{"compound": "Zn3SSeTe", "space_group": "Cm, no. 8", "system": "uniaxial strain ∥ [010]: -2.4%", "method": "MACE-MPA-0 (machine-learned potential)", "cell volume per atom [Å³ per atom]": 24.0}
{"compound": "rock-salt germanium(II) selenide", "space_group": "Fm-3m, no. 225", "system": "pressure: 1 GPa", "experiment": "GeSe (Pnma) at ambient pressure: volume = 22.91 Å³/atom (diffraction)", "method": "WC", "cell volume per atom [Å³ per atom]": 21.3}
{"compound": "NbBiC2", "space_group": "P63mc, no. 186", "system": "pressure: 1 GPa", "method": "PBE+D3(BJ)", "cell volume per atom [Å³ per atom]": 18.0}
{"compound": "carbon dioxide (CO2)", "space_group": "P6222, no. 180", "experiment": "CO2 (Pa-3): volume = 14.82 Å³/atom (150 K, diffraction)", "method": "r2SCAN+D3(BJ)", "cell volume per atom [Å³ per atom]": 8.0}
{"compound": "Ti6HfC7", "space_group": "R-3m, no. 166", "system": "pressure: 8 GPa", "method": "PBE", "cell volume per atom [Å³ per atom]": 10.2}
{"compound": "Zn3CdO4", "space_group": "Pm, no. 6", "method": "BLYP", "cell volume per atom [Å³ per atom]": 13.8}
{"compound": "Fe5Co4Pd", "space_group": "P4/m", "system": "-1.6% uniaxial strain along [110]", "method": "EAM (force field)", "cell volume per atom [Å³ per atom]": 11.6}
{"compound": "Al4GaInN6", "space_group": "Cm, no. 8", "method": "LDA", "cell volume per atom [Å³ per atom]": 11.1}
{"compound": "IrNi3Si8", "space_group": "P4/mmm", "method": "PBE", "cell volume per atom [Å³ per atom]": 13.9}
{"compound": "Sn5MgO6", "space_group": "P4mm, no. 99", "system": "+2.4% (001) biaxial strain", "method": "MACE-MPA-0+D3(BJ) (machine-learned potential)", "cell volume per atom [Å³ per atom]": 17.9}
{"compound": "Nb4ZrN5", "space_group": "Immm, no. 71", "method": "PET-MAD-S 1.6 (machine-learned potential)", "cell volume per atom [Å³ per atom]": 11.1}
{"compound": "Sn3C2Ge", "space_group": "I-4m2, no. 119", "system": "uniaxial strain ∥ [110]: +1.5%", "method": "PBE", "cell volume per atom [Å³ per atom]": 20.3}
{"compound": "MoNbS3Se", "space_group": "P3m1, no. 156", "method": "r2SCAN+D3(BJ)", "cell volume per atom [Å³ per atom]": 19.2}
{"compound": "CuAu-ordered GaInSb2", "system": "uniaxial strain ∥ [110]: +1%", "method": "SCAN", "cell volume per atom [Å³ per atom]": 31.7}
{"compound": "GeSiO4", "space_group": "P321, no. 150", "method": "rigid-ion Morse (force field)", "cell volume per atom [Å³ per atom]": 18.2}
{"compound": "TaNbLi2O6", "space_group": "R-3, no. 148", "system": "R-3 ordering, 0% unlike pairs", "method": "SevenNet-l3i5 (machine-learned potential)", "cell volume per atom [Å³ per atom]": 11.7}
{"compound": "ZnCdSSe", "space_group": "R3m, no. 160", "method": "LDA", "cell volume per atom [Å³ per atom]": 22.6}
{"compound": "ZnMg2O3", "space_group": "P-3m1, no. 164", "system": "uniaxial strain ∥ [0001]: +1.6%", "method": "rigid-ion Morse (force field)", "cell volume per atom [Å³ per atom]": 9.4}
{"compound": "Mn2CdSiO5", "space_group": "P4/nmm, no. 129", "method": "PBE+U", "cell volume per atom [Å³ per atom]": 12.5}
{"compound": "TiZr2HfO8", "space_group": "I-42m, no. 121", "system": "uniaxial strain ∥ [100]: -1.5%", "method": "SevenNet-l3i5+D3(BJ) (machine-learned potential)", "cell volume per atom [Å³ per atom]": 11.0}
{"compound": "LaBrCl2", "space_group": "Pm", "method": "PBE+D3", "cell volume per atom [Å³ per atom]": 28.1}
{"compound": "HfTi3Si2Ge2", "space_group": "Pm", "method": "PBE", "cell volume per atom [Å³ per atom]": 16.2}
{"compound": "RbLaS2", "space_group": "R-3m", "system": "+2% biaxial strain in the (0001) plane", "experiment": "unstrained RbLaS2 (R-3m): volume = 30.54 Å³/atom (293 K, diffraction)", "method": "PBE", "cell volume per atom [Å³ per atom]": 31.9}
{"compound": "V3ScAs5", "space_group": "P-62m, no. 189", "system": "pressure: 2 GPa", "method": "PBEsol", "cell volume per atom [Å³ per atom]": 22.1}
{"compound": "CuScS2", "space_group": "P3m1, no. 156", "system": "pressure: 1.5 GPa", "experiment": "CuScS2 (P3m1) at ambient pressure: volume = 18.40 Å³/atom (diffraction)", "method": "PBE", "cell volume per atom [Å³ per atom]": 18.1}
{"compound": "In2GaAlS6", "space_group": "R3", "method": "MACE-MPA-0 (machine-learned potential)", "cell volume per atom [Å³ per atom]": 20.4}
{"compound": "Ta2W2NbC5", "space_group": "C2", "system": "at 8 GPa", "method": "PBEsol", "cell volume per atom [Å³ per atom]": 10.7}
{"compound": "VWN2", "space_group": "P3m1, no. 156", "method": "PW91", "cell volume per atom [Å³ per atom]": 11.5}
{"compound": "Co2WMoTa4", "space_group": "P4/mmm, no. 123", "system": "+0.75% (110) biaxial strain", "method": "CHGNet 0.3.0 (machine-learned potential)", "cell volume per atom [Å³ per atom]": 16.0}
{"compound": "PdZnP4", "space_group": "Pc", "method": "PET-MAD-S 1.6 (machine-learned potential)", "cell volume per atom [Å³ per atom]": 17.0}
{"compound": "PdTe", "space_group": "R-3m", "experiment": "PdTe (P63/mmc): volume = 21.17 Å³/atom (diffraction)", "method": "PBE+D3(BJ)", "cell volume per atom [Å³ per atom]": 22.0}
{"compound": "columbite titanium(IV) oxide", "system": "-1% (001) biaxial strain", "experiment": "unstrained TiO2 (P42/mnm): volume = 10.41 Å³/atom (diffraction)", "method": "Buckingham (force field)", "cell volume per atom [Å³ per atom]": 9.9}